Calculated properties

Compound; Symmetry; experiment; Method; r2SCAN+SOC band gap [eV]
AuTlCl4; C2/c, monoclinic; -; r²SCAN with spin-orbit coupling; 1.69
Rb2Lu2TeS3; R3m; -; r²SCAN with spin-orbit coupling; 0.95
Bi2Ra5O9Cl2; R-3m, rhombohedral; -; r²SCAN with spin-orbit coupling; 0.88
ThRaBr6; C2/m, monoclinic; -; r²SCAN with spin-orbit coupling; 3.35
Pb3SrS4; Pm-3m, cubic; -; r²SCAN with spin-orbit coupling; 0.23
Li4Cu2Se3; I4/mmm; -; r²SCAN with spin-orbit coupling; 1.68
MoTl2O4; C2, monoclinic; -; r²SCAN with spin-orbit coupling; 3.33
Ta2RhIrSn2; I-42d; -; r²SCAN with spin-orbit coupling; 1.17
In2AuCuTe4; P-42m, tetragonal; -; r²SCAN with spin-orbit coupling; 0.61
pyrite-type PtO2; -; PtO2 (P-3m1): band gap = 1.3 eV (film, optical); r²SCAN with spin-orbit coupling; 0.00
Mg2Al2Se5; P21; -; r²SCAN with spin-orbit coupling; 3.22
Cs3Sc2Sb3; C2/m; -; r²SCAN with spin-orbit coupling; 1.04